DFT results

Crystal & Space group & Case & experiment & Method & Result \\
\hline
TiBeGe & P6_3/mmc & - & - & r2SCAN meta-GGA & E_f -0.46 eV/atom \\
tetrarooseveltite (BiAsO4) & - & - & volume = 12.58 Å³/atom (diffraction) & HSE06 hybrid DFT & mean atomic volume 12.6 Å^3/atom \\
Ca3Pt & Cmcm & wavelength: 633, thickness: 10 & - & r2SCAN meta-GGA & average 700–1350 nm optical absorption per particle volume for a small spherical nanoparticle in water 6.7 μm² per μm³; mean interband contribution to Im ε between 800 and 2500 nm 33.6 \\
Mg2AsI & R-3m & - & - & r²SCAN+rVV10 & volumetric mass density 4.21 g/cc; signed distance to the hull of all other phases (positive above) 68 meV per atom; cohesive energy (E_coh) 2.91 eV/atom \\
ThPtSi & P-6m2 & at: A & - & PBEsol, harmonic & lowest Γ-point optical phonon frequency (PBEsol, negative if imaginary) 49 cm-1; PBEsol maximum zone-center phonon frequency without the nonanalytic term 317 cm-1; PBEsol-calculated frequency of the lowest-lying cell-doubling phonon (negative for an unstable mode) 39 cm-1; GGA-PBEsol frequency of the leading phonon instability (negative, 0 if absent) 0 cm-1; ω_max (PBEsol phonons) 356 cm-1; centroid of the PBEsol phonon density of states 146 cm-1 \\
Mg5HgGa3Al & R3m & - & - & GGA-PBE & E_f -0.10 eV/atom \\
LuPd2Au & I-4m2 & - & - & r2SCAN meta-GGA & ρ(300 K) for 8 nm × 8 nm wire from r2SCAN 18.5 uOhm cm \\
CsSnBr3 & Cmcm & - & - & r²SCAN+rVV10 & volumetric mass density 4.51 g/cc; signed distance to the hull of all other phases (positive above) 12 meV per atom; cohesive energy (E_coh) 3.08 eV/atom \\